DFT results

tetragonal platinum tetrafluoride (PtF₄) (I4₁md, No. 109) (ε_[110] = -0.75%, uniaxial) was studied in HSE06, where its calculated lowest direct bandgap equals 3.397 eV.
orthorhombic Nb₃VCr₂Co₂ (Cmmm, No. 65) was studied in HSE06, where its calculated band-gap energy equals 0.00 eV.
trigonal SrScAg₂Ga₂ (P3̄m1, No. 164) was studied in PBEsol, where its ΔHf equals -0.46 eV per atom.
Within PET-OMAD-S (machine-learned potential), rhombohedral Ag₃In₄ (R3̄m, No. 166) (remark: without LO-TO splitting) is found to have a highest Γ-point phonon frequency of 163 1/cm.
orthorhombic PbCd₃SeTe₃ (Pmm2, No. 25) (+0.5% equibiaxial strain in (001)) was studied in r2SCAN, where its calculated lowest direct bandgap equals 1.868 eV.
Within PBEsol, orthorhombic Ag₁₂Sn₃Sb (Fmm2, No. 42) is found to have an atomic volume of 18.3 Å³ per atom.
cubic HfLi₄Zn (F4̄3m, No. 216) was studied in PET-OMat-S (machine-learned potential) (remark: without LO-TO splitting), where its highest Γ-point phonon frequency equals 597 1/cm.
Within GW (G0W0 from PBE), SrCl2 (P63/mmc) is found to have a calculated band-gap energy of 6.00 eV. Experiment gives SrCl2 (Fm-3m) a band gap of 7.5 eV (Cl K and L2).